Compound; Symmetry; System; Functional; Remark; Result; lab value
ScMg2Al; Pmmm, #47; -; r2SCAN meta-GGA; -; "density 2.44 g/cm³; energy above competing phases 39 meV/atom; cohesive energy 2.96 eV/atom; states at Fermi level 0.43 per eV per atom"; -
LuCoGa5; P4/mmm, #123; -; r2SCAN meta-GGA; -; magnetic moment 0.00 μB per atom; -
Fe9Co7; Pm-3m, #221; -; the RPA on formation and cohesion (on r2SCAN's orbitals); from ferromagnetic hcp Co; formation energy by the RPA -0.10 eV per atom; -
Zr5Sn3O; P63/mcm; -; r2SCAN meta-GGA; -; volume 19.8 Å³ per atom; -
Li3PaS4; P2/c; -; DD-r2SCANH with spin-orbit coupling; -; excess of the least direct gap over the band gap by DD-r2SCANH 0.03 eV; -
cristobalite-type boron arsenate; I-4, #82; -; r2SCAN meta-GGA; -; bulk modulus 58 GPa; bulk modulus 49 GPa (powder, high-pressure X-ray diffraction)
In2SnS; I-42d, #122; -; r2SCAN+rVV10; -; magnetic moment 0.00 μB per atom; -
orthorhombic gadolinium aluminate; -; -; r2SCAN meta-GGA; -; "shear modulus 123 GPa; Young's modulus 307 GPa"; shear modulus 120 GPa (perovskite, isotropic aggregate value)
AlGeSe3; P-31m; -; HSE06 hybrid DFT; -; computed band gap 1.94 eV; -
NaAgF4; I4/mcm; -; r2SCAN meta-GGA; -; "density 4.37 g/cm³; energy above competing phases -87 meV/atom; cohesive energy 3.12 eV/atom"; density 4.23 g/cm³ (KBrF4 type, powder, X-ray density)
Ru3PdGa4(1 0 4) surface; P4/mmm, #123; -; r2SCAN meta-GGA; -; surface energy 1.69 J/m²; -
Sc2TeSe2; Immm, #71; -; r2SCAN+rVV10; -; magnetic moment 0.00 μB per atom; -
ZrAl2Ge; I-4m2, #119; -; r2SCAN meta-GGA; -; formation energy -0.45 eV per atom; -
Ti2PSe2; R-3m, #166; -; r2SCAN+rVV10; -; computed band gap 0.00 eV; -
bixbyite-type thulium(III) sulfide; -; -; HSE06 hybrid DFT; 4f levels left out; computed least direct gap 3.19 eV; -
Sc5CS4; I4/m, #87; -; r2SCAN meta-GGA; -; formation energy -1.90 eV per atom; -
Ge2As2Se5; P-3m1, #164; -; vdW-DF-cx; -; magnetic moment 0.00 μB per atom; -
WCo3; P-6m2, #187; -; r2SCAN meta-GGA; -; volume 12.3 Å³ per atom; WCo3 (P63/mmc): volume 11.69 Å³/atom (diffraction)
ThCrB4; Pbam, #55; -; r2SCAN+DMFT at 600 K with a fixed double counting, paramagnetic; -; "paramagnet's gap by DMFT 0.0 eV; largest instantaneous local moment along one axis by DMFT 1.90 μB; paramagnet's largest lasting local moment along one axis by DMFT 0.50 μB"; -
Mg2ZnTe3; Cmc2_1, #36; -; r2SCAN+rVV10; -; bulk modulus 42 GPa; -
Ru4Al3Ge; Pmmm, #47; -; r2SCAN meta-GGA; -; magnetic moment 0.00 μB per atom; -
LaMn6Ge6; Cmmm, #65; -; r2SCAN meta-GGA; -; "shear modulus 55 GPa; Young's modulus 131 GPa"; -
GeTe2; I-42d; -; rev-vdW-DF2; -; formation energy 0.03 eV per atom; -
Li8MnO6; R-3, #148; transition: Néel; HSE06 fit to orders; -; Curie-Weiss temperature by the fit to orders in HSE06 0.0 K; -
strontium thiogallate; Cccm, #66; -; r2SCAN meta-GGA; -; bulk modulus 39 GPa; -
C15 CaAl2; Fd-3m; (210) surface; r2SCAN meta-GGA; -; work function 3.40 eV; -
MgZr3O; Cmcm; -; r2SCAN meta-GGA; -; volume 18.5 Å³ per atom; -
BaZn(CO3)F2; P6_3/m, #176; -; AFQMC on the volume (with the RPA's size correction); -; "bulk modulus by AFQMC 65.5 GPa; volume by AFQMC 12.44 Å³ per atom; correction by AFQMC to the volume -0.6 %"; volume 12.56 Å³/atom (diffraction)
matlockite-type BaBrF; P4/nmm; -; r2SCAN+rVV10; -; formation energy -3.48 eV per atom; -
Ti4O7; P1; -; r2SCAN+U; -; formation energy -3.24 eV per atom; Ti4O7 (β): formation enthalpy -3404.5 kJ/mol (298 K)
NiRhAs; P4/nmm, #129; -; r2SCAN meta-GGA; -; relative energy of the half-Heusler form -76 meV per atom; -
β-CsBiS2; -; -; HSE06 hybrid DFT; -; computed band gap 2.34 eV; band gap 1.43 eV (β, CsSbS2 type)